Compound & Space group & System & Theory & Remark & Result & experimental value \\
\hline
face-centered cubic palladium & - & - & DFT-PBE & - & density of states within about 0.2 eV of the Fermi level 2.249 states/eV per atom; mean Fermi velocity 2.749 10⁵ m/s; shear modulus (Hill average) 43.93 GPa; Young's modulus (Hill average) 121.2 GPa; elastic constant C11 200.9 GPa; elastic constant C12 151.9 GPa & shear modulus 44.1 GPa (polycrystal, 293 K), Young's modulus 123 GPa (polycrystal, conventional grain size), C11 226.2 GPa (280 K), C12 175.2 GPa (280 K) \\
orthorhombic NiCoGeSi & Pmc2$_{1}$, No. 26 & under uniaxial strain of +3% in the [100] direction & DFT-r2SCAN & - & density of states within about 0.2 eV of the Fermi level 0.269 states/eV per atom & - \\
briartite (FeCu$_{2}$GeS$_{4}$) & - & - & revPBE & - & density of states within about 0.2 eV of the Fermi level 0.236 states/eV per atom; spin polarisation near the Fermi level -34.65 %; largest spin moment on one atom 2.952 μB & ordered moment 3.5 μB (for Fe, 4.2 K, powder neutron diffraction) \\
B2 cobalt aluminide & Pm$\bar{3}$m, No. 221 & - & DFT-PBEsol & - & density of states within about 0.2 eV of the Fermi level 0.410 states/eV per atom & - \\
tetragonal AgHf$_{2}$ & I4/mmm, No. 139 & +3% equibiaxial strain in (001), other strain components zero & AM05 & - & density of states within about 0.2 eV of the Fermi level 0.422 states/eV per atom; mean Fermi velocity 4.355 10⁵ m/s; energy relative to the unstrained cell 29.92 meV/atom; mean in-plane stress, positive in tension 7.499 GPa & - \\
monoclinic Ni$_{4}$SiGe$_{3}$ & Pm, No. 6 & +2% equibiaxial strain in (001), other strain components zero & DFT-PBE & - & density of states within about 0.2 eV of the Fermi level 0.305 states/eV per atom; mean in-plane stress, positive in tension 6.077 GPa & - \\
orthorhombic Al$_{6}$Mo$_{2}$Nb & C222, No. 21 & - & DFT-r2SCAN & - & density of states within about 0.2 eV of the Fermi level 0.772 states/eV per atom & - \\
monoclinic MgSb$_{2}$ & P2$_{1}$/m, No. 11 & - & DFT-r2SCAN & - & density of states within about 0.2 eV of the Fermi level 0.305 states/eV per atom & - \\
Co3NiTe4 & P2/m & on the lattice of Co3PdTe4 & DFT (LDA) & - & density of states within about 0.2 eV of the Fermi level 1.001 states/eV per atom; largest spin moment on one atom 0.000 μB & - \\
cubic Cu$_{2}$Au & Fd$\bar{3}$m, No. 227 & - & DFT-PBEsol & - & density of states within about 0.2 eV of the Fermi level 0.332 states/eV per atom & - \\
ReSSe & - & 2D slab & DFT-r2SCAN & - & density of states within about 0.2 eV of the Fermi level 1.020 states/eV per atom & - \\
TiMoSe4 & P-6m2 & - & PBE+D3(BJ) & - & density of states within about 0.2 eV of the Fermi level 0.230 states/eV per atom & - \\
orthorhombic CoRhFe$_{2}$ & Cmmm, No. 65 & (100)-plane biaxial strain: +1.5% & DFT-PBE & - & density of states within about 0.2 eV of the Fermi level 0.806 states/eV per atom; spin polarisation near the Fermi level -66.67 %; largest spin moment on one atom 3.015 μB & - \\
cubic AuPd$_{3}$ & Pm$\bar{3}$m, No. 221 & fixed Cu$_{3}$Au cell & DFT-PBEsol & doubtful & density of states within about 0.2 eV of the Fermi level 1.086 states/eV per atom & - \\
MnCoNiAl & P4mm & - & DFT-PBEsol & - & density of states within about 0.2 eV of the Fermi level 0.488 states/eV per atom; mean Fermi velocity 3.661 10⁵ m/s; spin polarisation near the Fermi level 32.17 %; largest spin moment on one atom 3.131 μB & - \\
monoclinic CuAgZr$_{4}$ & C2/m, No. 12 & +2.25% equibiaxial strain in (010), other strain components zero & DFT-r2SCAN & - & density of states within about 0.2 eV of the Fermi level 0.613 states/eV per atom; energy relative to the unstrained cell 15.04 meV/atom; mean in-plane stress, positive in tension 5.107 GPa & - \\
tetragonal Ti$_{2}$InS$_{4}$I & P4/mmm, No. 123 & - & DFT-PBEsol & - & density of states within about 0.2 eV of the Fermi level 0.758 states/eV per atom & - \\
tetragonal Ga$_{6}$EuNa & P4/mmm, No. 123 & - & DFT (LDA) & doubtful & density of states within about 0.2 eV of the Fermi level 0.578 states/eV per atom; spin polarisation near the Fermi level 23.48 % & - \\
trigonal Ga$_{3}$NPAs & P3m1, No. 156 & - & DFT-PBE & - & density of states within about 0.2 eV of the Fermi level 0.089 states/eV per atom & - \\
alpha-gold monoselenide & - & initialized in form 2 of C2/m & r2SCAN+rVV10 & - & density of states within about 0.2 eV of the Fermi level 0.141 states/eV per atom & - \\
Ti2NbCN2 & P3m1 & - & DFT-PBEsol & - & density of states within about 0.2 eV of the Fermi level 0.378 states/eV per atom & - \\
tetragonal Sb$_{2}$CoNiO$_{6}$ & P4mm, No. 99 & - & DFT-PBEsol & - & density of states within about 0.2 eV of the Fermi level 0.491 states/eV per atom; spin polarisation near the Fermi level -14.34 %; largest spin moment on one atom 0.666 μB & - \\
orthorhombic PtTiSi$_{2}$ & Pmn2$_{1}$, No. 31 & (001)-plane biaxial strain: +2% & DFT-PBE & - & density of states within about 0.2 eV of the Fermi level 0.391 states/eV per atom; energy relative to the unstrained cell 9.162 meV/atom; mean in-plane stress, positive in tension 4.646 GPa & - \\
Heusler InCo$_{2}$Fe & - & +2% strain along [111], no Poisson relaxation & DFT-PBE & doubtful & density of states within about 0.2 eV of the Fermi level 0.376 states/eV per atom; spin polarisation near the Fermi level 9.84 % & - \\